Computed values

rev-vdW-DF2 gives a (100)-oriented surface of B2InMn2 (space group Cmmm, #65) (film 4.3 angstroms in thickness) (remark: doubtful: it includes the strain energy of another functional's geometry) a specific surface energy of 2.92 J/m2. WC predicts that a (11-20)-oriented surface of NRu2 (space group R-3m, #166) (film 4.1 angstroms in thickness) has a calculated VBM–CBM gap of 0.00 eV. DFT (PBEsol) gives TaNb3C2N2 (space group Pm) a length of lattice vector a of 5.160 Å, a b lattice parameter of 2.979 Å, a unit cell dimension c of 5.697 Å and a lattice parameter β (conventional cell) of 90.08 deg. DFT-LDA gives rock-salt cesium fluoride an atomic volume of 24.4 Å³/atom. As measured, it has a volume of 27.11 Å³/atom (diffraction).